We ran DFT (PBEsol) on Na₂SrV₄O₁₂ [P4/nbm] (uniaxial [110] strain of -1.5%) and found that its cell length a is 10.50 angstrom, its cell parameter along the c axis is 5.022 angstrom, its crystallographic density Dx is 3.178 g/cc, its average distance from each atom to its closest neighbor is 1.807 angstrom, its minimum distance from V to its nearest neighbors is 1.651 angstrom and its longest V–X distance (X = first-shell neighbor) is 1.797 angstrom. As measured, unstrained Na2SrV4O12 (P4/nbm) has a = 10.634, c = 4.962 Å (diffraction).

When ZrTi2O6 [C2] (+1.5% biaxial strain in the (100) plane) is calculated with rigid-ion Morse (force field), the mean atomic volume is 22 Å³/atom.

We ran HSE06+D3(BJ) on a sheet of SnGeSe₄ and found that its computed lowest direct bandgap is 1.015 eV.

We ran PBEsol+D3 on Cd₃Hg₂S₃Se₂ [R3m] (ε_biax = -0.5% in the (0001) plane) and found that its mean atomic volume is 25 Å³/atom.

When α2-trititanium aluminide (ε_biax = -2.25% in the (0001) plane) is calculated with r2SCAN meta-GGA, the mean atomic volume is 16 Å³/atom. When unstrained Ti3Al (P63/mmc) is measured, the volume is 16.72 Å³/atom (300 K, diffraction).

When cubic PbTiO3 [Pm-3m] is calculated with RPBE (remark: doubtful), the effective mass of electrons is 0.71 m_e.

When Ca2AuAs [Fm-3m] (-3% biaxial strain in the (110) plane) is calculated with HSE06 hybrid DFT, the computed band gap is 0.2 eV.

We ran DFT (PBEsol) on MnCoS [F-43m] (pressurized to 3 GPa) and found that its total magnetic moment per atom is 1.3 μB/atom.

When Al₂SbAs [P-4m2] is calculated with SevenNet-l3i5 (machine-learned potential), the mean atomic volume is 27 Å³/atom.

When B2 ScCd [Pm-3m] is calculated with PET-OMat-S (machine-learned potential), the longitudinal sound speed in the polycrystalline material is 4.308 km s⁻¹, the transverse acoustic velocity vT in polycrystalline form is 2.354 km s⁻¹ and the θD from the mean sound velocity is 277.8 K.

We ran PBE+D3(BJ) on Bi₂Sb₂SeTe₅ [Cm] (remark: doubtful: the gap is so narrow that the bands may be crossed or inverted) and found that its computed lowest direct bandgap is 0.101 eV.

We ran DFT (PBE) on VW [Cmmm] (ε_biax = -3% in the (001) plane) and found that its cell length a is 3.005 angstrom, its b lattice parameter is 4.317 angstrom, its cell parameter along the c axis is 4.443 angstrom, its crystallographic density Dx is 13.53 g/cc, its average distance from each atom to its closest neighbor is 2.630 angstrom and its minimum distance from W to its nearest neighbors is 2.630 angstrom.